Simulation summary

Sc$_6$As$_2$PSe$_3$ [#12] (+2.4% uniaxial strain along [100], other dimensions held) was studied in DFT (PBEsol), where its DOS within ~0.4 eV of E$_F$ equals 0.406 states/eV per atom, its strain energy equals 6.153 meV per atom and its tension-positive uniaxial stress equals 4.108 GPa.
eta-Mn$_3$N$_2$ (-1.5% biaxial strain in the (001) plane) was studied in AM05, where its DOS within ~0.4 eV of E$_F$ equals 0.552 states/eV per atom and its maximum site-projected spin moment equals 3.038 μ_B. Measurements on unstrained Mn3N2 (I4/mmm) find an ordered moment of 3.4 μB (for Mn, 11 K, neutron powder diffraction).
Within BLYP, Mg5TaO6 [C2/m] (remark: doubtful: a missing or small moment may come from starting with too little spin, or none) is found to have a DOS within ~0.4 eV of E$_F$ of 0.500 states/eV per atom.
Ni$_4$PtMn [#10] was studied in DFT-LDA, where its DOS within ~0.4 eV of E$_F$ equals 1.387 states/eV per atom, its spin polarization around the Fermi energy equals -16.17 % and its maximum site-projected spin moment equals 3.160 μ_B.
Within SCAN+rVV10, cubic perovskite SrFeO3 [Pm-3m] is found to have a DOS within ~0.4 eV of E$_F$ of 0.176 states/eV per atom, a spin polarization around the Fermi energy of 0.98 % and a maximum site-projected spin moment of 3.295 μ_B. As measured, it has an ordered moment of 2.7 μB (cubic perovskite, for Fe, 77 K, stoichiometric, helical order).
Within mBEEF, ThCr2Si2-type Ir$_2$GdSi$_2$ is found to have a DOS within ~0.4 eV of E$_F$ of 0.308 states/eV per atom and a maximum site-projected spin moment of 6.914 μ_B.
Within hybrid DFT (HSE06), Ba3Lu2O7 [I4/mmm] (+2% biaxial strain in the (110) plane, other dimensions held) is found to have a DOS within ~0.4 eV of E$_F$ of 0.786 states/eV per atom, a strain energy of 9.183 meV per atom and a mean in-plane stress σ$_∥$ (positive = tensile) of 4.029 GPa.
Within SOGGA, Ca$_6$La$_3$SrBa$_2$ [#107] is found to have a DOS within ~0.4 eV of E$_F$ of 1.471 states/eV per atom.